Simulation summary

Q: What does HSE06+D3 give for chalcopyrite LiAlTe2?
A: The formation energy per atom is -0.80 eV atom⁻¹.

Task: estimate the HSE06 hybrid DFT result for orthorhombic Dy1 O4 Rb5 (Pmmn) (remark: 4f levels left out).
Answer: calculated E_gap 3.05 eV

Task: estimate the r2SCAN meta-GGA result for hexagonal Ca3 In1 N3 (P63/m).
Answer: lowest antisite pair formation energy 2.19 eV

Q: What does an optimally tuned hybrid with spin-orbit coupling give for tetragonal ordered Mg0.5Zn0.5Te (P-4m2)?
A: The calculated E_gap is 2.90 eV.

Q: What does HSE06 hybrid DFT give for rhombohedral Ho6 Np1 O12 (R-3) (remark: 4f levels left out)?
A: The calculated E_gap is 3.82 eV.

Q: What does r2SCAN+rVV10 give for tetragonal Ce1 S1 Sb1 (P4/nmm) (remark: the magnetic order is undecided)?
A: The highest magnetic moment on any atom is 0.96 μB, the magnetization is 0.00 T and the Fermi-level spin polarization magnitude is 0.00 %.

Task: estimate the r2SCAN meta-GGA result for the (111) surface plane of tetragonal Gd1 Ni2 Sn2 (P4/nmm).
Answer: surface energy γ 1.27 J/m2

Task: estimate the r2SCAN meta-GGA result for orthorhombic Rh1 Si2 Zr1 (Pnma).
Answer: net magnetic moment μ 0.00 μB/atom

Q: What does derived from HSE06, and from the study of self-trapping (r2SCAN+rVV10, with the carrier's self-interaction removed), with any spin-orbit correction give for monoclinic C1 F4 (C2/c)?
A: The calculated conduction band minimum relative to the small hole polaron level, with any spin-orbit correction to E_g is 8.16 eV.

Task: estimate the r2SCANh result for monoclinic O16 Pb1 Ti5 Zn4 (Cm).
Answer: average volume per atom 11.2 Å^3/atom

Q: What does r2SCAN+U give for orthorhombic Cr7 Ho8 O32 P1 (I222) (remark: 4f moments left out)?
A: The net magnetic moment μ is 0.15 μB/atom.

Q: What does r2SCAN meta-GGA give for YNi4P2 (P42/mnm)?
A: The compression modulus is 182 GPa.

Task: estimate the HSE06 hybrid DFT result for rhombohedral ordered ZnSe0.25S0.75 (R3m).
Answer: calculated direct gap E_g^dir 2.64 eV, ρ 4.37 g cm⁻³ and signed distance to the hull of all other phases (positive above) 10 meV/atom

Task: estimate the r2SCAN meta-GGA result for monoclinic N5 Ti6 (C2/m).
Answer: net magnetic moment μ 0.00 μB/atom

Task: estimate the r2SCAN meta-GGA result for orthorhombic Ba1 O5 Si2 (Pnma) (spin-restricted).
Answer: average volume per atom 15.1 Å^3/atom
Experiment gives Ba1 O5 Si2 (Pnma) a volume of 15.05 Å³/atom (diffraction).

Task: estimate the evGW0 from r2SCAN result for β-Ga2O3 (C2/m).
Answer: minimum direct band gap (evGW0) 5.21 eV
As measured, Ga2O3 (C2/m) has a smallest direct gap of 4.9 eV (β, ARPES).

Q: What does r2SCAN+rVV10 give for La4PtSe3 (R-3m)?
A: The average volume per atom is 28.3 Å^3/atom.

Task: estimate the r2SCAN+rVV10 result for C40 NbSi2.
Answer: compression modulus 187 GPa
When NbSi2 (P6222) is measured, the bulk modulus is 191.5 GPa (single crystal, resonant ultrasound spectroscopy).

Q: What does r2SCAN meta-GGA give for the (11-21) surface plane of hexagonal Al3 Ca1 Pd2 (P6/mmm)?
A: The work function φ is 4.01 eV.

Q: What does r2SCAN+rVV10 give for Eu3Pt13B2 (P6/mmm)?
A: The average volume per atom is 16.9 Å^3/atom.

Q: What does HSE06 hybrid DFT give for tetragonal Al1 Cu1 O1 Se1 (P4/nmm)?
A: The calculated E_gap is 0.70 eV.

Q: What does r2SCANh give for chalcopyrite CuBS2?
A: The net magnetic moment μ is 0.00 μB/atom.

Q: What does r2SCAN+rVV10 give for LiPbI3 (R-3)?
A: The ρ is 5.35 g cm⁻³, the signed distance to the hull of all other phases (positive above) is 30 meV/atom and the cohesive energy is 2.75 eV atom⁻¹.

Task: estimate the an NMR calculation (GIPAW in r2SCAN-L, calibrated on measured shifts) result for monoclinic Ga1 O9 V3 (C2/c) (element: O).
Answer: mean ¹⁷O isotropic chemical shift 651 ppm

Q: What does r2SCAN+U+rVV10 give for Zn2V4O9 (C2/c)?
A: The shear modulus μ is 66 GPa and the Young modulus is 175 GPa.

Task: estimate the derived from HSE06, and from the study of doping limits (r2SCAN+rVV10, against HSE06's band edges) result for RbCu2TaSe4 (Ama2).
Answer: separation of the n-type and p-type Fermi-level pinning energies 2.16 eV

Q: What does r2SCAN+U give for monoclinic F3 Fe1 Na2 O4 S1 (P21/m)?
A: The formation energy per atom is -2.28 eV atom⁻¹.

Q: What does a fit to the RPA's screening (on r2SCAN's bands) give for Ba2ZnWO6 (Fm-3m)?
A: The range-separation parameter of the model dielectric function is 1.45 Å⁻¹.

Task: estimate the the study of a defect (r2SCAN+rVV10, against HSE06's band edges) result for As_Se in tetragonal Ag1 Al1 Ge1 Se4 (I-4).
Answer: defect formation energy (DFE) with E_F at the center of the band gap, under defect-favoring growth conditions 1.22 eV

Q: What does r2SCAN meta-GGA give for cation-ordered wurtzite Zn3WN4?
A: The ε_∞ (r2SCAN) is 6.26.

Task: estimate the r2SCAN meta-GGA result for the (110) surface of Ru2VGe (Fm-3m) (remark: on (110), next to Ru and V).
Answer: final-state energy for H2O dissociation onto adjacent sites (r2SCAN) -1.81 eV

Q: What does r2SCAN meta-GGA give for neutral V_Cu in orthorhombic Cu2 Hg1 In2 S5 (C2221)?
A: The ΔM_tot per vacancy is 0.00 μB.